When GdTi3H8 (space group Pm-3m, cubic) is calculated with DFT-r2SCAN, the volume is 8.5 Å³/atom. When Ge2BrCl3 (space group Pc) is calculated with optB86b-vdW, the volume is 27.8 Å³/atom. We ran r2SCAN+rVV10 on Na2LiGa3I12 (space group I-4, tetragonal) and found that its volume is 41.8 Å³/atom. When KSnAs (space group P6_3mc, hexagonal) is calculated with r2SCAN+rVV10, the volume is 31.0 Å³/atom. Experiment gives it a volume of 31.21 Å³/atom (diffraction).